DFT (r2SCAN) predicts that Ga$_{4}$AlP$_{2}$As$_{3}$ in Imm2, #44 has a theoretical widest gap near the Fermi level of 1.591 eV and a theoretical gap between filled and empty levels of 1.591 eV.
RS-DDH gives In$_{3}$Al$_{3}$P$_{5}$As in P1, #1 a theoretical widest gap near the Fermi level of 2.206 eV and a theoretical gap between filled and empty levels of 2.206 eV.
HSE06+D3(BJ) gives a sulfur-for-tellurium substitution (3-fold site) in tellurobismuthite (Bi$_{2}$Te$_{3}$) (substituted fraction x = 1/21) a theoretical widest gap near the Fermi level of 0.770 eV and a theoretical gap between filled and empty levels of 0.770 eV. In experiments on undoped Bi2Te3 (trigonal, R-3m), the band gap is 0.13 eV.
DFT (LDA) predicts that CdZn$_{3}$Se$_{4}$ in Cm, #8 has a theoretical widest gap near the Fermi level of 0.740 eV and a theoretical gap between filled and empty levels of 0.740 eV. Experiment gives CdZn3Se4 (alloy, F-43m) a band gap of 2.46 eV (film, 15 K, photoluminescence).
rVV10 predicts that neutral interstitial helium in TlAu$_{3}$O$_{6}$ in C2/m, #12 (30-atom supercell) has a theoretical widest gap near the Fermi level of 0.860 eV and a theoretical gap between filled and empty levels of 0.860 eV.
PBE0 gives InAlB$_{2}$N$_{4}$ in Pm, #6 a theoretical widest gap near the Fermi level of 4.206 eV and a theoretical gap between filled and empty levels of 4.206 eV.
hybrid DFT (HSE06) gives an indium-for-germanium substitution (site 3 of 3) in K$_{2}$Cu$_{3}$Ge$_{5}$O$_{14}$ in P$\bar{1}$, #2 (substituted fraction x = 1/5) (remark: doubtful) a theoretical widest gap near the Fermi level of 1.217 eV.
hybrid DFT (HSE06) gives InAl$_{7}$As$_{8}$ in Pmm2, #25 a theoretical widest gap near the Fermi level of 1.998 eV and a theoretical gap between filled and empty levels of 1.998 eV.